antifluorite Mg2Ge (Fm-3m)
functional: DFT-PBEsol
remark: doubtful: the gap is so narrow that the bands may be crossed or inverted
computed band gap: 0.08 eV
experimental value: band gap = 0.54 eV (polycrystal)

PtNbS4 (C2/m), at p = 1 GPa
functional: optB88-vdW
D(E) averaged from about 0.2 eV below to about 0.2 eV above EF: 0.626 states/eV per atom

Ca2Mg4SbBi3 (P3m1)
functional: DFT-r2SCAN
volume: 29.7 A^3/atom

B2 AlRu, [001] axis strained uniaxially by +2.4%
functional: DFT-PBE
crystallographic density Dx: 7.779 g/cm³
average nearest-neighbor distance ⟨dNN⟩: 2.609 angstrom
minimum first-shell distance around Ru: 2.609 angstrom
d_max from Ru to its first coordination shell: 2.609 angstrom
⟨ε⊥⟩: -0.732 %
experimental value: unstrained AlRu (CsCl type (B2), Pm-3m): density = 7.87 g/cm³ (theoretical density)

TiVSi (R3m)
functional: PET-OMat-S (machine-learned potential)
frequency of the lowest Γ-point optical mode (negative values denote imaginary frequencies): 60.20 cm-1

Al3IrRu4NbTi (Amm2), biaxially strained by -1.5% in the (100) plane
functional: DFT-PBEsol
volume: 13.8 A^3/atom

PbSn3S2Se2, isolated sheet, biaxially strained in plane by -1.5%
functional: DFT-PBEsol
remark: doubtful
CBM depth below vacuum: 3.36 eV

Sn2SbAuTe5 (P3m1)
functional: SevenNet-l3i5 (machine-learned potential)
remark: without LO-TO splitting
top zone-centre optical mode: 152 cm-1

PbMgO2, isolated sheet, biaxially strained in plane by -1.5%
functional: PBE+D3
computed band gap: 2.69 eV

perovskite MnRbF3 (Pm-3m), biaxially strained by -1.5% in the (001) plane
functional: PBE+U
highest spin magnetic moment among all atomic sites: 4.622 μB

LiNa3Cl4 (P-43m)
functional: DFT (LDA)
electron effective mass m*: 0.46 m_e

B2 FeCo, at p = 3 GPa
functional: DFT-PBEsol
net spin moment: 2.24 μB per atom
experimental value: FeCo (Pm-3m) at ambient pressure: saturation moment per atom = 2.4 μB (nearly complete atomic order)